Calculations on 3R-TaS2 with PBE+D3(BJ) yield a density of 7.246 g/cm³, a mean distance to the nearest neighbour of 2.466 Å, a lattice constant a of 3.300 Å, a lattice constant c of 17.87 Å and a mean distance from the Ta site to its 6 nearest neighbours of 2.467 Å. As measured, it has a = 3.32, c = 17.9 Å (3R). As measured, TaS2 (hexagonal) has a density of 6.86 g/cm³ (298 K). Calculations on PrBiSe2Cl2 in P4mm, no. 99 with PBEsol+D3 yield a net moment of 0.33 μB per atom. With PBEsol, we obtain for ordered Ge1.5Si1.5N4 in P-6, no. 174 (+1.5% isotropic strain within the (0001) plane) a volume of 11.6 Å³ per atom. Calculations on Na2TiO3 in C2/c (-0.5% uniaxial strain along [001]) with PBEsol yield a longest distance from Ti to its first shell of neighbours of 2.010 Å and a mean transverse strain of 0.061 %. With PBE+D3(BJ), we obtain for ordered Ga0.5Al0.5N in Cm, no. 8 (remark: doubtful: it includes the strain energy of another functional's geometry) an energy relative to the Pm order of -6.299 meV/atom. With PBEsol, we obtain for Re3Mn3In2C2 in P-4m2, no. 115 (remark: not the ground state) a lowest optical phonon at the zone centre (negative if imaginary) of 74.43 cm⁻¹. With PET-MAD-S 1.6 (machine-learned potential), we obtain for Sr2ZnMoO6 in Fm-3m, no. 225 (-2% isotropic strain within the (110) plane) a volume of 12.1 Å³ per atom. As measured, unstrained Sr2ZnMoO6 (I4/m) has a volume of 12.46 Å³/atom (diffraction). With WC, we obtain for AuBSe2 in P3m1 (-4.5% biaxial strain in the (0001) plane, other dimensions held) (remark: doubtful) a mean Fermi velocity of 10.49 10⁵ m/s. With r2SCAN, we obtain for HfTiNb2Si4 in Pm, no. 6 (+1.5% isotropic strain within the (100) plane) a volume of 15.9 Å³ per atom. Calculations on low quartz (SiO2) with MACE-MPA-0 (machine-learned potential) yield a volume of 13.4 Å³ per atom. When it is measured, the volume is 12.55 Å³/atom (diffraction). Calculations on ordered Mg0.5Zn0.5O in Pmm2, no. 25 with PBEsol yield a calculated band gap of 2.04 eV. Experimentally, Mg0.5Zn0.5O (alloy) has a band gap of 4.5 eV (film). Calculations on Bi4Se3 in R-3m, no. 166 with PET-OMAD-S (machine-learned potential) yield an elastic constant C44 of 27.13 GPa, a Poisson's ratio (Hill average) of 0.318, a longitudinal speed of sound in a polycrystal of 2.701 km/s, a transverse speed of sound in a polycrystal of 1.395 km/s and an elastic Debye temperature of 150.4 K. With r2SCAN, we obtain for Mo4FeS8 in F-43m, no. 216 (with the lattice vectors of V4FeS8) a net moment of 0.31 μB per atom. With PBEsol, we obtain for NiAuSi4 in P4/mmm, no. 123 (at 3 gigapascals) (remark: doubtful) a density of states within about 0.2 eV of the Fermi level of 0.368 states/eV per atom. Calculations on YInN2 in P3m1, no. 156 with RPBE yield a mean electron mass of 0.13 electron masses. Calculations on LaAuCdCu in F-43m, no. 216 with PBEsol yield a volume of 21.1 Å³ per atom.